Compound & Symmetry & System & Theory & Remark & Calculated VBM–CBM gap [eV] & lab value \\
\hline
ordered Si₁.₅Ge₁.₅N₄ & Cc, monoclinic & sheared by +1.8% between the [001] and [010] axes & DFT (PBE) & - & 3.59 & - \\
MnS & R3̄m, rhombohedral & - & RPBE & - & 0.60 & - \\
rock-salt CaSe & Fm-3m & +2.4% uniaxial strain along [111] & GW (G₀W₀@PBE) & - & 3.57 & unstrained CaSe (NaCl type, Fm-3m): band gap = 3.85 eV (single crystal, 2 K, indirect, X conduction band to Γ valence band) \\
Ca₂Na₂SbAs & Pmm2, orthorhombic & - & revTPSS & - & 0.00 & - \\
BiKO₂ & R3̄m, rhombohedral & - & PW91 & - & 0.94 & - \\
α-quartz SiO₂ & - & - & GW (G₀W₀@PBEsol) & - & 8.71 & band gap = 9.0 eV (quartz, approximate) \\
Ti3AlN4 & R-3m & - & DFT-LDA & - & 0.00 & - \\
rock-salt SrTe & Fm3̄m, cubic & +2% [111] uniaxial strain & DFT (PBE) & - & 1.74 & unstrained SrTe (Fm-3m): smallest direct gap = 3.6 eV (optical spectroscopy) \\
ordered CdS₀.₅Se₀.₅ & P4/mmm, tetragonal & uniaxial [001] strain of +1.6%, laterally clamped & PBEsol+SOC & - & 0.00 & - \\
rhombohedral BaTiO3 & R3m & - & LAK & - & 3.11 & BaTiO3 (perovskite, P4mm): band gap = 3.3 eV (approximate) \\
RuCoNiGe6 & P3m1 & - & SCAN & - & 0.00 & - \\
Sn₂Ge₂SSe₃ & Pm, monoclinic & 4.5 GPa & r²SCAN+rVV10 & - & 0.24 & - \\
ordered ZnS₀.₅Se₀.₅ & R3m, rhombohedral & - & PBE+D3(BJ) & - & 1.42 & - \\
ordered Ga₀.₅Al₀.₅N & R3m, rhombohedral & biaxially strained by +3% in the (112̄0) plane, cell otherwise fixed & DFT (PBEsol) & - & 2.09 & - \\
ordered RuGe₀.₂₅Si₀.₇₅ & R3, rhombohedral & biaxially strained by +2% in the (0001) plane, cell otherwise fixed & HSE06@PBE & doubtful: the step to a band edge, which was taken from another method's bands, may not hold here & 0.26 & - \\
MnSbTe₃ & C2/m, monoclinic & - & vdW-DF-C09 & - & 0.00 & - \\